Q: What does LDA give for orthorhombic NbTaZrN3 (Imm2, orthorhombic)?
A: The volume is 10.7 Å³ per atom.

Q: What does PBE give for rhombohedral NbTaLi2O6 (R3, rhombohedral)?
A: The volume is 10.8 Å³ per atom.

Task: estimate the revPBE+D3(BJ) result for tetragonal Al4Sr (I4/mmm, tetragonal) (+3% uniaxial strain parallel to [001]).
Answer: volume 21.3 Å³ per atom

Task: estimate the PBE result for Ga3AlAs2Sb2 (R3m) (+1.5% biaxial strain in the (0001) plane).
Answer: volume 27.6 Å³ per atom

Q: What does MS2 give for trigonal Sc3YLu2O9 (P3m1, trigonal)?
A: The volume is 12.0 Å³ per atom.

Measurements on unstrained PtSe2 (P-3m1) find a volume of 20.18 Å³/atom (diffraction).
Task: estimate the PBE+D3(BJ) result for 1T-platinum diselenide (P-3m1, trigonal) (-1.2% uniaxial strain parallel to [1-100]).
Answer: volume 19.7 Å³ per atom

Q: What does PBEsol give for tetragonal VTiHf2N4 (P4mm, tetragonal) (-3.6% uniaxial strain parallel to [100])?
A: The volume is 10.1 Å³ per atom.

Q: What does LDA give for trigonal ZnCd2Se3 (P3m1, trigonal)?
A: The volume is 25.6 Å³ per atom.

Task: estimate the MACE-MPA-0 (machine-learned potential) result for hexagonal Cu4S2TeSe (P-6m2, hexagonal).
Answer: volume 17.0 Å³ per atom

Task: estimate the PET-OMAD-S (machine-learned potential) result for tetragonal ZnHf4Si (I422, tetragonal).
Answer: volume 18.5 Å³ per atom

Q: What does MACE-MPA-0 (machine-learned potential) give for trigonal Cu2TeSe (P3m1, trigonal)?
A: The volume is 22.3 Å³ per atom.

Q: What does PET-MAD-S 1.6 (machine-learned potential) give for hexagonal IrScSb (P-62m, hexagonal)?
A: The volume is 19.0 Å³ per atom.

Task: estimate the PBE result for Nb5Ni4Si4 (I4/m).
Answer: volume 14.1 Å³ per atom

Experiment gives unstrained HfO2 (P21/c) a volume of 11.53 Å³/atom (diffraction).
Q: What does PBEsol give for rutile hafnium oxide (P4_2/mnm, tetragonal) (+3.6% uniaxial strain parallel to [100])?
A: The volume is 12.4 Å³ per atom.

Q: What does PBE give for trigonal NbLiNaO2 (P3m1, trigonal) (under 2.5 GPa pressure)?
A: The volume is 12.4 Å³ per atom.

Q: What does CHGNet 0.3.0 (machine-learned potential) give for KNaPbN2 (P-4m2) (+1.5% uniaxial strain along [110])?
A: The volume is 21.0 Å³ per atom.